Simulation summary

r2SCANh predicts that Hf2SnC MAX phase [P63/mmc] has an atomic volume of 17.3 Å³ per atom.
r2SCAN0 predicts that Mn₂Ta Laves phase has an atomic volume of 16.4 Å³ per atom. In experiments on it, the volume is 13.26 Å³/atom (diffraction).
r2SCAN+rVV10 predicts that Li2In2SiS6 [Cc] has an a-axis lattice constant of 12.096 Å, a b of 6.995 Å, a lattice constant c of 12.076 Å and a unit cell parameter beta of 110.23 deg. In experiments on Li2In2SiS6 (Cc), a = 12.074, b = 7.022, c = 12.08 Å (single crystal, 296 K, single-crystal diffraction, on the paper's own axes).
r2SCAN+D3 predicts that anatase (titanium(IV) oxide) (remark: the highest of several in any direction) has an ωLO(q → 0) of 869 1/cm.
DFT-r2SCAN predicts that spinel mercury thiochromite (remark: without LO-TO splitting) has a highest-frequency Γ mode without LO–TO splitting of 382 1/cm.
DFT-r2SCAN gives C15 Pt₂Tm (remark: 4f moments left out) a total magnetic moment per atom of 0.00 μB/atom.
SCAN predicts that CsCl-type LuPd [Pm-3m] has a total magnetic moment per atom of 0.00 μB/atom.
DFT-PBEsol gives chalcopyrite CuGaS2 [I-42d] an a-axis lattice constant of 5.283 Å and a lattice constant c of 10.491 Å. Experimentally, CuGaS2 (I-42d) has a = 5.36 Å (298 K).
G0W0 from r2SCAN+U gives monoclinic chromic chloride (at the r2SCAN+U+rVV10 geometry) a theoretical smallest direct gap of 4.38 eV. In experiments on it, the optical gap is 3.1 eV (monoclinic layered, optical transmission).
r2SCAN+D3 gives Er₂Ba₃P₄S₁₆ [Pbcn] an atomic volume of 24.5 Å³ per atom. As measured, it has a volume of 24.56 Å³/atom (293 K, diffraction).
r2SCAN0 gives vulcanite cupric telluride an atomic volume of 23.5 Å³ per atom. As measured, it has a volume of 21.37 Å³/atom (diffraction).
DFT-PBEsol predicts that Pt₃Co [Pm3̄m] has a Co spin magnetic moment ms of 1.92 μ_B and a Pt spin magnetic moment ms of 0.31 μ_B. Experiment gives it an ordered moment of 1.64 μB (L1_2 ordered, for Co, bulk, chemically ordered, polarized neutron scattering) and an ordered moment of 0.26 μB (for Pt, polarized neutron diffraction).
B3LYP predicts that CsScSe₂O₆ [Pnma] (remark: it relaxed far from the starting structure) has an a-axis lattice constant of 18.115 Å, a b of 5.673 Å and a lattice constant c of 7.279 Å. In experiments on it, a = 17.48, b = 5.604, c = 6.992 Å (298 K, diffraction, on the paper's own axes).
r2SCAN0 gives calcium diiodide [P3̄m1] an atomic volume of 42.7 Å³ per atom.
HSEsol gives chalcopyrite CuGaSe2 [I-42d] a theoretical E_gap of 1.39 eV. When CuGaSe2 (I-42d) is measured, the band gap is 1.7 eV (chalcopyrite).
B3LYP predicts that vaesite (nickel disulphide) has a ΔHf of -0.50 eV per atom. When it is measured, the formation enthalpy is -0.491 eV/atom (298 K).
revPBE predicts that wurtz-stannite GaCd₂AgS₄ has an atomic volume of 24.9 Å³ per atom. When it is measured, the volume is 23.30 Å³/atom (293 K, diffraction).
r2SCAN0 gives K3SmGa3B12S12I [P6322] (remark: 4f levels left out) a theoretical E_gap of 4.32 eV. In the lab, it shows an optical gap of 2.35 eV (diffuse reflectance).
HISS gives Sn₂K₂S₅ [C2/c] (based on the r²SCAN-rVV10 crystal structure) a theoretical E_gap of 2.81 eV. Measurements on Sn2K2S5 (C2/c) find a band gap of 2.36 eV (monoclinic).
DFT-PBE gives C14 Cr₂Ti a ΔHf of -0.09 eV per atom.
PBE0 gives PrFe4P12 [Im-3] an orientation-averaged shear modulus G of 132 GPa, an isotropic Young's modulus of 314 GPa, a Poisson's ratio (polycrystalline average) of 0.189, an elastic stiffness coefficient c11 of 354 GPa, an elastic stiffness coefficient c12 of 75.7 GPa and an elastic stiffness coefficient c13 of 75.7 GPa.
G0W0 from r2SCAN, plus r2SCAN's shift by spin-orbit coupling predicts that Ag₂NbS₈P₂ [Pnma] (at the r2SCAN geometry) has a theoretical E_gap of 2.88 eV.
HSE06+D3 gives cesium hexaiodotellurate(IV) [Fm3̄m] a ΔHf of -0.92 eV per atom.
r2SCAN-L predicts that CuBaSeF [P4/nmm] has an a-axis lattice constant of 4.232 Å and a lattice constant c of 9.130 Å. Experimentally, it has a = 4.239, c = 9.122 Å.